[GGA-PBEsol] SnAuAs, (11-20) surface slab, about 8 Å thick (on the ordered crystal's own axes), with Li for the outermost Au: vacuum work function = 3.76 eV
[GGA-PBEsol] AlAu2Ca2 in C2/c, (100) surface, 19.7 Å film: surface energy γ = 0.72 J m⁻²
[GGA-PBEsol] Rh5Al in P4/mmm, (110) surface, 7.7 Å film: surface energy γ = 2.55 J m⁻²
[r²SCAN] Ru6NbTi5 in Immm, (001) surface, 6.5 Å film: electronic DOS in a window of about ±0.2 eV centered on the Fermi energy = 0.704 states/eV per atom
[r²SCAN] AlGa6Sb7 in Cm, lead dopant on a gallium site (site 2 of 6), 1 in 18: unit-cell parameter a = 7.586 Å, b-axis lattice constant = 4.381 Å, c-axis lattice parameter = 25.01 Å, mean distance between the dopant and its 4 nearest neighbours = 2.921 Å, ΔV_atom/V_atom = 2.234 %
[GGA-PBEsol] Sn2InSe4 in I-42d, (110) surface, 3.5 Å film (remark: doubtful): vacuum work function = 4.98 eV
[GGA-PBEsol] Zn2RhTi3 in P4mm, (110) surface, 8.8 Å film: electronic DOS in a window of about ±0.2 eV centered on the Fermi energy = 1.040 states/eV per atom
[r²SCAN] Zn4CdMg3S8 in Cm, antimony dopant on a magnesium site (site 2 of 3), 1 in 6: computed widest DOS gap near the Fermi level E_F = 0.571 eV, computed gap between the highest occupied and lowest unoccupied levels = 0.300 eV
[r²SCAN] Mo3NbC4 in Fmm2: electronic DOS in a window of about ±0.4 eV centered on the Fermi energy = 0.375 states/eV per atom
[r²SCAN] RuCaP in P4/nmm, (100) surface, 12.1 Å film: vacuum work function = 2.96 eV
[GGA-PBEsol] In2AlNP2 in Imm2, (100) surface, 9.4 Å film: surface energy γ = 0.59 J m⁻²
[PBEsol+DMFT] Zn3NbTi2 in P4/mmm, (110) surface, 4.0 Å film: highest long-lived on-site d-electron moment in the paramagnetic (PM) phase = 0.912 Bohr magnetons, max. d-shell μ_inst = 1.908 Bohr magnetons, effective mass enhancement = 1.888
[SCAN+rVV10] Y5Ge3C in P63/mcm, tin dopant on a germanium site, 16.7% Sn: electronic DOS in a window of about ±0.4 eV centered on the Fermi energy = 0.457 states/eV per atom
[rVV10] LaCaBaN2 in P2/m (remark: doubtful: it includes the strain energy of another functional's geometry): formation energy from the elements = -0.96 eV/atom
[SevenNet-0 (machine-learned potential)] Nb2Al2SrBaO10 in C2: incompressibility = 111 GPa
[HISS+SOC] Cd4S3Te in R3m, (11-20) surface, 8.5 Å film: computed direct band gap = 2.406 eV
[GGA-PBEsol] Bi2Ag3K2Fr in R-3m: electron band mass = 0.19 m₀
[PET-OMAD-S (machine-learned potential)] MgCdHg3S5 in R3m, Se substituting for S (next to 1 Cd and 3 Hg), 1 in 20: energy of substitution = 0.07 eV
[DFT-LDA] In3NP2 in I-4m2, iron dopant on an indium site (next to 2 N and 2 P), 1 in 15 (remark: doubtful: it includes the strain energy of another functional's geometry): energy of substitution = 1.22 eV
[HISS+SOC] GaAl3N2As2 in Pm, neutral Ga vacancy, 32-atom cell: electronic DOS in a window of about ±0.4 eV centered on the Fermi energy = 0.135 states/eV per atom
[HISS] ZnHg2O3 in Cmc21, (100) surface, 10.5 Å film: ionization potential = 6.39 eV
[r²SCAN] SrPdSb in P-6m2: formation energy from the elements = -1.02 eV/atom
[r2SCAN+rVV10] BiSbSeTe2 in P2/m (remark: doubtful: it includes the strain energy of another functional's geometry): formation energy from the elements = -0.27 eV/atom
[HSE] Ga4Co2Mg2CaSr in P4/mmm: computed bandgap energy = 0.00 eV
[r²SCAN] AgIrMoW, (001) surface slab, about 10 Å thick (on the ordered crystal's own axes), with Nb for the outermost Mo: computed bandgap energy = 0.00 eV
[r²SCAN] TiBaO3 in P21/m: mean atomic volume = 19.2 A^3/atom; vs measured: TiBaO3 (R3m): volume 12.85 Å³/atom (diffraction)
[r2SCAN+rVV10] Ni2ScLaSi2 in P-3m1, (11-20) surface, 8.2 Å film: vacuum work function = 3.86 eV
[OFR2] Pd5YCaGe2 in P4/mmm: electronic DOS in a window of about ±0.4 eV centered on the Fermi energy = 0.483 states/eV per atom
[DFT-LDA] BiSb2GaSe6, neutral Se-on-Sb antisite (6-fold site) in a sheet, 20-atom cell, from the pure elements (remark: doubtful: it includes the strain energy of another functional's geometry): defect formation energy = 1.20 eV
[PET-MAD-S 1.6 (machine-learned potential)] Ba6Sr5CaMg4 in C2/m: formation energy from the elements = -0.01 eV/atom
[vdW-DF-C09] GaIrSc in P-62m, (10-10) surface, 18.2 Å film: vacuum work function = 3.21 eV
[HSE] Fe3LaCaSrO9 in P3m1: max. atomic spin moment m_s = 3.871 Bohr magnetons